First-principles data

We ran GGA-PBEsol on orthorhombic PdPtSi₂ in Pmc2₁, No. 26 (+2% biaxial strain in the (001) plane) and found that its lattice constant a is 3.612 Å, its lattice constant b is 6.130 Å, its lattice constant c is 5.463 Å, its density is 9.821 g/cm³, its mean distance to the nearest neighbour is 2.428 Å and its shortest distance from Pt to its first shell of neighbours is 2.415 Å.
We ran GGA-PBEsol on CuPt-ordered GaInP₂ in R3m, No. 160 (-1.5% biaxial strain in the (0001) plane) and found that its lattice constant a is 3.939 Å, its lattice constant c is 19.84 Å, its density is 4.607 g/cm³, its mean distance to the nearest neighbour is 2.390 Å, its shortest distance from In to its first shell of neighbours is 2.478 Å and its longest distance from In to its first shell of neighbours is 2.537 Å.
When orthorhombic InB₃N₄ in Imm2, No. 44 (at 3 GPa) is calculated with r2SCAN+rVV10, the lattice constant a is 2.674 Å, the lattice constant b is 12.35 Å, the lattice constant c is 5.087 Å, the density is 4.020 g/cm³ and the mean distance to the nearest neighbour is 1.519 Å.
We ran GGA-PBEsol on AuCuSn2 in P-3m1 (-1.5% uniaxial strain along [0001]) and found that its lattice constant a is 4.245 Å, its lattice constant c is 5.171 Å, its density is 10.25 g/cm³, its mean distance to the nearest neighbour is 2.653 Å, its shortest distance from Sn to its first shell of neighbours is 2.721 Å and its longest distance from Sn to its first shell of neighbours is 2.824 Å. In the lab, unstrained AuCuSn2 (P-3m1) shows a = 4.26, c = 5.269 Å (single crystal, X-ray diffraction).
When rhombohedral In₂NBr in R3m, No. 160 (at 1 GPa) is calculated with GGA-PBEsol, the lattice constant a is 3.574 Å, the lattice constant c is 24.66 Å, the density is 5.908 g/cm³ and the mean distance to the nearest neighbour is 2.514 Å.
We ran GGA-PBE on monoclinic silicon(IV) oxide (SiO₂) in C2, No. 5 (-2% biaxial strain in the (001) plane) and found that its lattice constant a is 7.511 Å, its lattice constant b is 11.83 Å, its lattice constant c is 5.002 Å, its density is 1.949 g/cm³, its mean distance to the nearest neighbour is 1.623 Å and its shortest distance from O to its first shell of neighbours is 1.610 Å. In the lab, unstrained SiO2 (phase not stated) shows a density of 2.65 g/cm³ (crystalline).
When rhombohedral bismuth iron oxide (+3% uniaxial strain along [0001]) is calculated with r²SCAN (remark: not the ground state), the lattice constant a is 5.577 Å, the lattice constant c is 14.40 Å, the density is 8.035 g/cm³, the mean distance to the nearest neighbour is 2.003 Å, the shortest distance from Fe to its first shell of neighbours is 1.937 Å and the longest distance from Fe to its first shell of neighbours is 2.205 Å. In experiments on unstrained BiFeO3 (rhombohedral R3c), the density is 8.33 g/cm³ (powder, X-ray density, XRD Rietveld). In experiments on unstrained BiFeO3 (rhombohedral, R3c), a = 5.579, c = 13.872 Å (ceramic, traces of Bi2Fe4O9, XRD Rietveld refinement).
When cubic Ti₄NiMgO₈ in F4̄3m, No. 216 is calculated with GGA-PBEsol, the lattice constant a is 8.388 Å, the density is 4.530 g/cm³ and the mean distance to the nearest neighbour is 1.969 Å.
When orthorhombic GaVBa₂O₅ in Ima2, No. 46 is calculated with PBE+U, the lattice constant a is 15.87 Å, the lattice constant b is 5.934 Å and the lattice constant c is 5.803 Å.
We ran r²SCAN on cubic caesium (Cs) in Im3̄m, No. 229 and found that its lattice constant a is 6.248 Å, its density is 1.809 g/cm³, its mean distance to the nearest neighbour is 5.411 Å and its shortest distance from Cs to another atom is 5.411 Å. Experimentally, it has a = 6.045 Å (bcc, 0 K) and a density of 1.9 g/cm³ (bcc, 293 K).
When delafossite copper tantalum nitride (+0.8% biaxial strain in the (10-10) plane) is calculated with r²SCAN, the lattice constant a is 3.138 Å, the lattice constant c is 17.57 Å, the density is 9.002 g/cm³, the mean distance to the nearest neighbour is 1.924 Å, the shortest distance from Ta to its first shell of neighbours is 2.099 Å and the longest distance from Ta to its first shell of neighbours is 2.109 Å. Measurements on unstrained CuTaN2 (R-3m) find a = 3.136, c = 17.438 Å (powder).
When TiPtSe4 in P2/m is calculated with PBE+D3(BJ), the lattice constant a is 5.630 Å, the lattice constant b is 3.643 Å, the lattice constant c is 6.052 Å, the density is 7.478 g/cm³, the mean distance to the nearest neighbour is 2.539 Å and the β of the conventional cell is 91.61 °.
We ran GGA-PBEsol on Ge3Si3N8 in R-3m (-1.2% uniaxial strain along [0001]) and found that its lattice constant a is 5.641 Å, its lattice constant c is 13.71 Å, its density is 5.461 g/cm³, its mean distance to the nearest neighbour is 1.878 Å, its shortest distance from Ge to its first shell of neighbours is 1.866 Å and its longest distance from Ge to its first shell of neighbours is 1.954 Å.
We ran DFT-LDA on Ti2SeS in Pmm2 (+1.2% biaxial strain in the (010) plane) and found that its lattice constant a is 3.284 Å, its lattice constant b is 3.243 Å, its lattice constant c is 5.748 Å, its density is 5.609 g/cm³, its mean distance to the nearest neighbour is 2.481 Å and its shortest distance from S to its first shell of neighbours is 2.458 Å.
We ran GGA-PBEsol on cubic aluminium antimonide (AlSb) in F4̄3m, No. 216 (-1.2% biaxial strain in the (111) plane) and found that its lattice constant a is 6.134 Å, its density is 4.283 g/cm³, its mean distance to the nearest neighbour is 2.652 Å, its shortest distance from Al to its first shell of neighbours is 2.652 Å, its longest distance from Al to its first shell of neighbours is 2.668 Å and its strain normal to the (111) plane is 0.699 %. As measured, unstrained AlSb (sphalerite, F-43m) has a = 6.136 Å (298 K) and a density of 4.218 g/cm³.
When HfZrN2 in P4/mmm is calculated with GGA-PBEsol, the lattice constant a is 3.199 Å, the lattice constant c is 4.520 Å, the density is 10.69 g/cm³ and the mean distance to the nearest neighbour is 2.260 Å.
We ran PBE+D3(BJ) on tetragonal germanium(IV) oxide (started as rutile) and found that its lattice constant a is 4.455 Å, its lattice constant c is 2.900 Å, its density is 6.037 g/cm³, its mean distance to the nearest neighbour is 1.895 Å and its shortest distance from Ge to another atom is 1.895 Å. In the lab, it shows a = 4.396 Å (298 K, X-ray powder diffraction) and a density of 6.239 g/cm³ (α, tetragonal, 293 K).
We ran PBE+D3(BJ) on monoclinic MoWSe₄ in P2₁/m, No. 11 (+1.2% uniaxial strain along [100]) and found that its lattice constant a is 5.980 Å, its lattice constant b is 3.272 Å, its lattice constant c is 12.57 Å, its density is 8.072 g/cm³, its mean distance to the nearest neighbour is 2.542 Å and its shortest distance from Mo to its first shell of neighbours is 2.506 Å.
When CdZn3Te4 in P3m1 (-1.2% biaxial strain in the (0001) plane) is calculated with GGA-PBEsol, the lattice constant a is 4.296 Å, the lattice constant c is 14.49 Å, the density is 5.870 g/cm³, the mean distance to the nearest neighbour is 2.643 Å, the shortest distance from Zn to its first shell of neighbours is 2.620 Å and the longest distance from Zn to its first shell of neighbours is 2.634 Å.
We ran GGA-PBE on tetragonal tungstia in P4/ncc, No. 130 and found that its lattice constant a is 5.341 Å, its lattice constant c is 7.969 Å, its density is 6.775 g/cm³, its mean distance to the nearest neighbour is 1.842 Å, its shortest distance from O to its first shell of neighbours is 1.769 Å and its longest distance from O to its first shell of neighbours is 1.915 Å. When it is measured, a = 5.288, c = 7.863 Å (diffraction). When WO3 (P21/c) is measured, the density is 7.16 g/cm³.
When cubic AlNi₂W in Fm3̄m, No. 225 (at 8 GPa) is calculated with GGA-PBEsol, the lattice constant a is 5.787 Å, the density is 11.25 g/cm³, the mean distance to the nearest neighbour is 2.506 Å, the shortest distance from W to its first shell of neighbours is 2.506 Å, the longest distance from W to its first shell of neighbours is 2.506 Å and the change in volume is -3.166 %.
We ran rev-vdW-DF2 on tetragonal Pb₂CdMgO₄ in P4mm, No. 99 (at 2 GPa) and found that its lattice constant a is 4.101 Å, its lattice constant c is 7.808 Å, its density is 7.779 g/cm³, its mean distance to the nearest neighbour is 2.187 Å, its shortest distance from Cd to its first shell of neighbours is 2.178 Å and its longest distance from Cd to its first shell of neighbours is 2.178 Å.
We ran rev-vdW-DF2 on Cu2WS2Se2 in P2 (+4.5% uniaxial strain along [010]) and found that its lattice constant a is 5.302 Å, its lattice constant b is 5.693 Å, its lattice constant c is 5.432 Å, its density is 5.398 g/cm³, its mean distance to the nearest neighbour is 2.307 Å and its shortest distance from Cu to its first shell of neighbours is 2.302 Å.
We ran GGA-PBEsol on tetragonal HfCo₂Si₂ in I4/mmm, No. 139 (-1.2% biaxial strain in the (001) plane) and found that its lattice constant a is 3.645 Å, its lattice constant c is 9.609 Å, its density is 9.172 g/cm³, its mean distance to the nearest neighbour is 2.330 Å, its shortest distance from Hf to its first shell of neighbours is 2.826 Å and its longest distance from Hf to its first shell of neighbours is 3.015 Å.